M'-LuTaO4 (P2/c) was studied in LDA, where its formation enthalpy equals -3.6 eV per atom. Pt₃Se₂ (R32, No. 155) was studied in GGA-PBEsol, where its formation enthalpy equals -0.1 eV per atom. Li₂Ba₂SbBi (P6̄m2, No. 187) was studied in GGA-PBEsol (remark: without LO-TO splitting), where its highest Γ-point phonon frequency equals 331 1/cm. Within HSE, ZnSc₂SeTe₃ (P1, No. 1) is found to have a volume per atom of 34 Å3/atom. Sb₄Se₃ (R3̄m, No. 166) (+2% uniaxial strain along [1-100]) was studied in rVV10, where its volume per atom equals 30 Å3/atom. Within GGA-PBEsol, Mn₂CrSn (F4̄3m, No. 216) (remark: doubtful) is found to have a volume per atom of 14 Å3/atom. Within r²SCAN, TaRe (Pm3̄m, No. 221) is found to have a mass density of 18.79 g/cc, a mean nearest-neighbor separation of 2.762 Å, a lattice constant a of 3.190 Å and a ⟨dNN⟩ (Re site, 8-fold coordination) of 2.762 Å. chalcopyrite silver gallium selenide (I4̄2d, No. 122) was studied in GGA-PBEsol (remark: without LO-TO splitting), where its highest Γ-point phonon frequency equals 236 1/cm. Measurements on it find a highest zone-centre phonon of 252 cm⁻¹ (by infrared spectroscopy). CoAlSi (P21/m) was studied in LDA (remark: without LO-TO splitting), where its highest Γ-point phonon frequency equals 465 1/cm. TaVIr₂O₈ (Immm, No. 71) was studied in r²SCAN, where its DOS near EF (about ±0.4 eV) equals 0.308 states/eV per atom, its near-EF spin polarization equals 25.90 % and its largest local magnetic moment (spin contribution) equals 1.074 μ_B. Within r²SCAN, CsAgPo (P4/nmm, No. 129) (+2% biaxial strain in the (001) plane) is found to have a lowest zone-center optical phonon frequency (negative if imaginary) of 21.76 1/cm. Within MACE-MPA-0 (machine-learned potential), LaPdZn2Si (I4mm) is found to have a volume per atom of 19 Å3/atom.